Benchmark for rhombohedral CsGeCl3

Highest zone-center phonon (calculated without LO-TO splitting): calculated: DFT (r2SCAN) 242 cm⁻¹; DFT-PBE 226.2 cm⁻¹; DFT-PBEsol 168.1 cm⁻¹; hybrid DFT (HSE06) 258 cm⁻¹; r2SCAN+rVV10 228 cm⁻¹ | experiment: 237 cm⁻¹ (powder, unpolarised Raman)
Polarization: calculated: r2SCAN+rVV10 22.5 μC/cm²; r2SCAN+rVV10, at 0 K, by one route 22.4 μC/cm² | experiment: 15 μC/cm² (spontaneous polarisation, perovskite, 298 K, may be a minimum value from hysteresis loops)